Calculated properties

We ran GGA-PBEsol on the Mn-Fe-Pt-Ni compound Mn2FePtNi4 (space group Pmm2, no. 25) (+1.5% isotropic strain within the (010) plane) and found that its distance from Fe to its farthest first-shell neighbor is 2.625 Å and its ε⊥ (normal to the (010) plane) is -1.781 %.
We ran GGA-PBEsol on Bi3Se4Br (space group C2/m, no. 12) (+0.8% axial strain in the [010] direction) and found that its V/N is 28.1 Å³ per atom.
We ran MS2 on Nb6BiSb (niobium bismuth antimonide) (space group Pm-3, no. 200) and found that its mean density of states in a window of roughly ±0.2 eV centred on EF is 0.436 states/eV per atom.
When the Ti-Ru-Pt-Al compound Ti2Ru4PtAl3 (space group R3m, no. 160) is calculated with GGA-PBEsol, the mean density of states in a window of roughly ±0.2 eV centred on EF is 0.347 states/eV per atom.
When 1T-SnSe2 (space group P-3m1) (+1% uniaxial strain along [11-20]) is calculated with GW (G₀W₀@PBE), the calculated band gap is 0.71 eV. In experiments on unstrained SnSe2 (P-3m1), the band gap is 1.0 eV.
When Fe4Co3Pt (space group P4/mmm) is calculated with GGA-PBEsol (remark: doubtful: it includes the strain energy of another functional's geometry), the enthalpy of formation is -0.02 eV per atom.
When the Ru-Fe-Pd compound RuFe2Pd (space group P4/mmm, no. 123) (+1.5% isotropic strain within the (100) plane) is calculated with GGA-PBEsol (remark: not the ground state), the V/N is 13.1 Å³ per atom.
When Ta2Mo2TiC5 (tantalum molybdenum titanium carbide) (space group I4/mmm, no. 139) is calculated with SevenNet-l3i5 (machine-learned potential), the incompressibility is 294 GPa.
When PbTi2SiO8 (space group P3m1) (at 1 GPa) is calculated with GGA-PBEsol, the a is 5.862 Å, the lattice parameter c is 9.655 Å, the density is 2.652 g/cc, the mean distance to the closest neighbouring atom is 1.734 Å, the minimum first-shell distance around Si is 1.609 Å and the distance from Si to its farthest first-shell neighbor is 1.626 Å.
When a two-dimensional crystal of boron nitride is calculated with HSE06@PBE, the VBM depth below vacuum is 6.62 eV.
When Pb7S4Se3 (space group R3m) is calculated with GGA-PBE, the E_rel (reference: R-3m ordering, 29% unlike pairs) is 0.018 meV per atom.
We ran MACE-MPA-0 (machine-learned potential) on Pt8Ge3Si (space group P-6m2) and found that its elastic stiffness c11 is 211.5 GPa, its elastic stiffness c12 is 248.9 GPa, its elastic stiffness c13 is 153.4 GPa, its elastic stiffness c33 is 160.0 GPa and its elastic stiffness c44 is 27.36 GPa.
We ran PBE+D3(BJ) on aluminum arsenide (remark: without LO-TO splitting) and found that its maximum zone-center phonon frequency (no LO-TO splitting) is 362 cm⁻¹. In experiments on it, the highest zone-centre phonon is 363 cm⁻¹ (zinc blende, Raman).
We ran HSE on Mo4GaSe4S4 (space group Cm) (-2.25% uniaxial strain along [001]) and found that its maximum spin magnetic moment on a single atom is 0.194 μB.
When the Ca-Cd-Zn compound CaCdZn10 (space group P6/mmm, no. 191) (uniaxial [11-20] strain of +3.6%, laterally clamped) is calculated with GGA-PBE (remark: doubtful), the strain energy per atom is 3.513 meV per atom.
When Ti2Mo4Co7 (space group R3m) is calculated with r²SCAN, the mean density of states in a window of roughly ±0.4 eV centred on EF is 1.188 states/eV per atom.
When cubic lanthanum aluminate (space group Pm-3m, no. 221) (+0.8% axial strain in the [111] direction) is calculated with PET-OMat-S (machine-learned potential), the strain energy per atom is 0.774 meV per atom and the uniaxial stress σ (positive in tension) is 2.783 GPa.
We ran GGA-PBE on layered rock-salt sodium indate (same cell size and shape as CuInO2) and found that its mean distance to the closest neighbouring atom is 2.007 Å and its mean distance between the sodium site and the 2 closest atoms is 1.954 Å.
We ran r²SCAN+rVV10 on MoPtSe4 (molybdenum platinum selenide) (space group P-6m2, no. 187) (remark: doubtful: it includes the strain energy of another functional's geometry) and found that its enthalpy of formation is -0.31 eV per atom.
We ran GGA-PBEsol on Cs3NbO8 (cesium niobium oxide) (space group I-42m, no. 121) and found that its density is 4.624 g/cc, its mean distance to the closest neighbouring atom is 1.894 Å, its a is 7.372 Å, its lattice parameter c is 8.188 Å and its average distance from the Cs site to its first coordination shell is 3.182 Å. In experiments on it, a = 7.395 Å (powder X-ray diffraction).
When trigonal tellurium (+3% isotropic strain within the (0001) plane) is calculated with PET-OMat-S+D3(BJ) (machine-learned potential), the softest optical mode frequency at q = 0 (negative if unstable) is 77.02 cm⁻¹.
When Ga2Al3As5 (space group R3m) is calculated with BLYP, the V/N is 25.1 Å³ per atom.
We ran PET-OMAD-S (machine-learned potential) on a two-dimensional crystal of BiSb3Se2Te4 (in-plane uniaxial ε = +0.8%, ⊥ shortest lattice translation) and found that its strain energy per atom is 0.278 meV per atom and its uniaxial stress (tension positive) is 0.365 N/m.
We ran MACE-MPA-0 (machine-learned potential) on Mg2AsI (space group R3m, no. 160) (-3% axial strain in the [11-20] direction) and found that its strain energy per atom is 3.816 meV per atom and its uniaxial stress σ (positive in tension) is -1.250 GPa.
When SiGe (space group Cm) is calculated with r²SCAN, the V/N is 21.3 Å³ per atom.
We ran GGA-PBE on PdNiSi2 (space group Pmn21) (-1.5% uniaxial strain along [010]) and found that its distance from Ni to its farthest first-shell neighbor is 2.829 Å and its average Poisson strain is 0.489 %.
When WMo3N4 (tungsten molybdenum nitride) (space group P2/m, no. 10) is calculated with r²SCAN, the V/N is 10.0 Å³ per atom.
When defect chalcopyrite cadmium gallium selenide (space group I-4, no. 82) is calculated with GGA-PBEsol, the density is 5.330 g/cc, the mean distance to the closest neighbouring atom is 2.453 Å, the a is 5.728 Å, the lattice parameter c is 10.78 Å and the mean distance between the selenium site and the 3 closest atoms is 2.495 Å. In the lab, CdGa2Se4 (I-4) shows a density of 5.32 g/cm³ (defect chalcopyrite) and a = 5.7 Å (thiogallate type (defect chalcopyrite)).
When rock-salt yttrium monosulfide (space group Fm-3m, no. 225) is calculated with PET-OMat-S (machine-learned potential), the V/N is 21.1 Å³ per atom. In the lab, YS (Fm-3m) shows a volume of 20.65 Å³/atom (diffraction).
We ran rev-vdW-DF2 on NiBN2 (space group P-3m1, no. 164) (pressurized to 8 GPa) and found that its calculated band gap is 0.00 eV.
When the Au-Co-Sn compound AuCoSn8 (space group C222, no. 21) is calculated with GGA-PBEsol, the V/N is 23.1 Å³ per atom.
We ran DFT-LDA on ZrMoC2 (space group R-3m) and found that its calculated band gap is 0.00 eV.